Computed values

PET-MAD-S 1.6 (machine-learned potential) gives K2CuBiF6 [P4/mmm] an elastic stiffness coefficient c11 of 130.3 GPa, an elastic stiffness coefficient c12 of 29.61 GPa, an elastic stiffness coefficient c13 of 23.96 GPa, an elastic stiffness coefficient c33 of 38.11 GPa and an elastic stiffness coefficient c44 of -6.55 GPa.
DFT (PBEsol) predicts that Ru2CoIrSi8 [R3m] (at 3 GPa) has a relative volume change of -1.559 %.
r2SCAN meta-GGA predicts that Mo3O5Se4 [Amm2, #38] (remark: doubtful: it includes the strain energy of another functional's geometry) has an enthalpy of formation of -1.2 eV/atom.
DFT (PBE) gives a 2D sheet of H3OF an average in-plane Young's modulus of the sheet of 4.48 N/m.
DFT (PBE) predicts that Na3LiBr4 [P-43m, #215] has a frequency of the lowest Γ-point optical mode (negative values denote imaginary frequencies) of 44.38 cm-1, an ε∞ (isotropic average) of 2.393, a directionally averaged long-wavelength refractive index of 1.547 and an extraordinary minus ordinary refractive index of 0.000.
revPBE gives FeCo2Pd [P4mm] a near-Fermi-level density of states (DOS, window half-width ≈ 0.2 eV) of 0.844 states/eV per atom, an average Fermi velocity of 3.398 10⁵ m/s, a spin polarization near the Fermi level of -62.04 % and a largest local spin magnetic moment μ_spin of 2.815 μ_B.
DFT (PBE) gives Ti4ZnSnC2 [P-6m2] an enthalpy of formation of -0.7 eV/atom.
r2SCAN meta-GGA predicts that AuCu5Sn6 [P-3m1] (at 4 GPa) has a volume per atom of 19 Å^3/atom.
SevenNet-0 (machine-learned potential) gives L10 FeNi a total energy with respect to the CsCl structure type of -86.84 meV/atom.
In the lab, Sr2NI (R-3m) shows a volume of 26.69 Å³/atom (150 K, diffraction). DFT (PBE) gives Sr2NI [R-3m] a volume per atom of 28 Å^3/atom.
DFT (PBE) predicts that Tl2Ga2SeTe3 [Fmm2, #42] (+1.5% uniaxial strain along [100]) (remark: doubtful: the gap is so narrow that the bands may be crossed or inverted) has a calculated band-gap energy of 0.1 eV.
DFT (PBEsol) gives Mg4Se3Te [P3m1, #156] an a of 4.304 Å, a c of 13.87 Å, a density ρ of 3.445 g/cc, a ⟨dNN⟩ of 2.595 Å, a shortest Mg–neighbor distance in the first coordination shell of 2.574 Å and a longest Mg–neighbour distance in the first coordination sphere of 2.795 Å.
In the lab, SiO2 (quartz, P3121) at ambient pressure shows a band gap of 9.0 eV (approximate). GLLB-SC gives beta-cristobalite SiO2 [I-42d, #122] (at 7.5 GPa) a calculated band-gap energy of 10.5 eV.
In the lab, unstrained Sr2ZnN2 (I4/mmm) shows a volume of 19.24 Å³/atom (diffraction). DFT (PBE) gives Sr2ZnN2 [I4/mmm, #139] (+2% biaxial strain in the (001) plane) a volume per atom of 20 Å^3/atom.
In experiments on WO2 (P21/c), the density is 11.05 g/cm³. DFT (PBEsol) predicts that rutile WO2 [P42/mnm, #136] has a density ρ of 10.92 g/cc, a ⟨dNN⟩ of 1.964 Å, an a of 4.956 Å, a c of 2.673 Å and a mean distance between the tungsten site and the 6 closest atoms of 2.014 Å.
LAK predicts that V4C [Pm-3m, #221] has a near-Fermi-level density of states (DOS, window half-width ≈ 0.2 eV) of 1.116 states/eV per atom.
r2SCAN meta-GGA gives PbOS [P4/nmm, #129] (on the lattice of MoOS) a near-Fermi-level density of states (DOS, window half-width ≈ 0.2 eV) of 0.487 states/eV per atom.
DFT (PBE) predicts that HgZnSeTe [R3m, #160] has an enthalpy of formation of -0.4 eV/atom.
Experimentally, Al (Fm-3m) has a Debye temperature of 428 K (low-temperature value). r2SCAN meta-GGA gives hcp Al a ΘD (elastic) of 437.8 K.
DFT (PBEsol) predicts that ZrIr6Ge3Si3 [P-6m2, #187] has a density ρ of 13.01 g/cc, a ⟨dNN⟩ of 2.489 Å, an a of 5.412 Å, a c of 7.784 Å and a mean distance between the iridium site and the 10 closest atoms of 2.638 Å.
DFT (PBEsol) gives LiLaW2O8 [I-4] (-1% biaxial strain in the (001) plane) an a of 5.244 Å, a c of 11.34 Å, a density ρ of 6.831 g/cc, a ⟨dNN⟩ of 1.906 Å, a shortest W–neighbor distance in the first coordination shell of 1.798 Å and a longest W–neighbour distance in the first coordination sphere of 1.802 Å.
DFT (PBE) predicts that GaSb (on the lattice of AlSb) has a ⟨dNN⟩ of 2.693 Å and a mean distance between the gallium site and the 4 closest atoms of 2.693 Å.
DFT (PBE) predicts that Ba2ScNbO6 [P4/mmm, #123] has a volume per atom of 14 Å^3/atom.
DFT (PBE) gives AgNO3 [R3c] a calculated band-gap energy of 1.6 eV.
PET-OMAD-S (machine-learned potential) predicts that SnSi3C4 [P3m1, #156] (-1.5% biaxial strain in the (0001) plane) has a strain-induced change in total energy of 7.995 meV/atom and a direction-averaged in-plane stress σip (positive for tension) of -7.541 GPa.
DFT-LDA gives HfSi3O8 [P3m1, #156] (on the lattice of GeSi3O8) a ⟨dNN⟩ of 1.581 Å and a mean distance between the hafnium site and the 4 closest atoms of 1.831 Å.
DFT (PBEsol) predicts that FeNiB [Ima2, #46] has an enthalpy of formation of -0.3 eV/atom.
r2SCAN meta-GGA predicts that Hf3ZrN4 [Imm2, #44] (-2% uniaxial strain along [010]) has a longest Hf–neighbour distance in the first coordination sphere of 2.263 Å and an average strain perpendicular to the loading direction of 0.366 %.
DFT (PBEsol) gives Cs4AlVP4 [I222, #23] (remark: doubtful: it includes the strain energy of another functional's geometry) an enthalpy of formation of -0.5 eV/atom.
DFT (PBEsol) predicts that InSe [I4/mcm, #140] has a GH of 14.72 GPa, a polycrystalline Young's modulus (Hill) of 37.81 GPa, an elastic stiffness coefficient c11 of 46.95 GPa, an elastic stiffness coefficient c12 of 14.05 GPa, an elastic stiffness coefficient c13 of 18.30 GPa and an elastic stiffness coefficient c33 of 75.68 GPa.
Experimentally, unstrained CuGaO2 (Pna21) has a band gap of 1.47 eV (powder, diffuse reflectance absorption edge). GW (G₀W₀@PBE) gives 2H-CuGaO2 (-0.5% biaxial strain in the (0001) plane) a calculated minimum vertical band gap of 2.678 eV.
DFT (PBEsol) gives EuSrTi2O6 [I-42m] (+2% biaxial strain in the (100) plane, other dimensions held) a magnetization M of 0.7 Bohr magnetons per atom.